{"formula": "tetragonal CaAl₂ZrO₆ (calcium aluminum zirconium oxide)", "sg": "P4/mmm", "xc": "PW91", "electron effective mass m* [m0]": 0.62}
{"formula": "trigonal Al₂AsSb", "sg": "P3m1", "case": "+2% axial strain in the [11̄00] direction", "xc": "LDA", "mean atomic volume [Å³ per atom]": 25.8}
{"formula": "cubic NiSi₂ (nickel silicide)", "sg": "Fm3̄m", "case": "(111)-plane biaxial strain: +1%", "xc": "PBE", "N(E) within ~0.2 eV of E_F [states/eV per atom]": 0.309, "mean Fermi velocity ⟨v_F⟩ [10⁵ m/s]": 6.828, "strain energy [meV/atom]": 1.807, "average in-plane stress (tensile positive) [GPa]": 2.342}
{"formula": "rhombohedral Lu₃InGaN₅ (lutetium indium gallium nitride)", "sg": "R3m", "xc": "SevenNet-l3i5 (machine-learned potential)", "mean atomic volume [Å³ per atom]": 12.6}
{"formula": "insoluble anhydrite (CaSO₄)", "xc": "HSE06@PBE", "calculated bandgap [eV]": 8.11}
{"formula": "InSe (indium selenide)", "case": "sheet, both in-plane lattice constants changed by +2%", "xc": "PBE0@PBE", "ionization potential (IP) [eV]": 6.65}
{"formula": "hexagonal Ga₂TeSe", "sg": "P6̄m2", "xc": "r²SCAN+D3(BJ)", "hole effective mass m_h* harmonically averaged over directions [m0]": 0.219}
{"formula": "rhombohedral BiScSTe₂", "sg": "R3m", "xc": "PBE+D3(BJ)", "bulk modulus B [GPa]": 45}
{"formula": "orthorhombic PbCd₂S₃ (lead cadmium sulfide)", "sg": "Imm2", "xc": "PBEsol", "mass density [g/cm^3]": 5.309, "average nearest-neighbour interatomic distance [Å]": 2.562, "a-axis length [Å]": 4.184, "b lattice parameter [Å]": 13.12, "c-axis length [Å]": 6.018, "mean bond length between the S site and its 4 nearest neighbours [Å]": 2.625}
{"formula": "hexagonal CsCaBr₃ (cesium calcium bromide)", "sg": "P6₃/mmc", "xc": "PBE", "mean atomic volume [Å³ per atom]": 40.2}
{"formula": "marcasite FeS₂", "sg": "Pnnm", "case": "(001)-plane biaxial strain: +2%", "xc": "r2SCAN", "hole effective mass m_h* harmonically averaged over directions [m0]": 0.806, "strain energy [meV/atom]": 11.52, "average in-plane stress (tensile positive) [GPa]": 6.781}
{"formula": "orthorhombic ZrSiO₄", "sg": "Cmmm", "xc": "SevenNet-l3i5 (machine-learned potential)", "Voigt–Reuss–Hill shear modulus [GPa]": 120.2, "Hill Young's modulus E_H [GPa]": 310.2, "isotropic Poisson ratio (VRH)": 0.290, "longitudinal acoustic velocity (polycrystalline average) [km s⁻¹]": 9.246, "transverse acoustic velocity v_T in polycrystalline form [km s⁻¹]": 5.025, "Debye temperature from elastic constants [K]": 758.4, "observed": "ZrSiO4 (I41/amd): shear modulus = 109.3 GPa (single crystal, 295 K, Voigt-Reuss-Hill average of measured adiabatic elastic constants), Debye temperature = 718 K (single crystal, from elastic constants, mean sound speed from measured single-crystal elastic constants); ZrSiO4 (phase not stated): Poisson's ratio = 0.25 (298 K); ZrSiO4 (zircon (metamict)): transverse speed of sound = 4.086 km/s (298 K, metamict, radiation-damaged; Hill average, ultrasonic pulse); ZrSiO4 (zircon, I41/amd): Young's modulus = 207 GPa (ceramic, sintered, 5-15% porosity); ZrSiO4 (zircon, metamict): longitudinal speed of sound = 8.308 km/s (single crystal, 298 K, metamict (radiation-damaged), Hill average from single-crystal elastic constants, ultrasonic pulse)"}
{"formula": "trigonal V₂SSe₃", "sg": "P3m1", "case": "(0001)-plane biaxial strain: -1%", "xc": "optB86b-vdW", "calculated bandgap [eV]": 0.00}
{"formula": "orthorhombic MgZn₂O₃ (magnesium zinc oxide)", "sg": "Cmc2₁", "case": "(001)-plane biaxial strain: +1.5%", "xc": "PET-MAD-S 1.6 (machine-learned potential)", "mean atomic volume [Å³ per atom]": 12.0}
{"formula": "Na3Li3Cl4I2", "sg": "P2/m", "case": "+3% biaxial strain in the (100) plane, other dimensions held", "xc": "PBEsol", "calculated bandgap [eV]": 2.79}
{"formula": "Nb4MnS8", "sg": "P63/mmc", "xc": "PBE", "remark": "not the ground state", "net magnetization [μB per atom]": 0.25, "observed": "net moment = 0.323 μB/atom (at 2 K, by magnetometry, on a single crystal)"}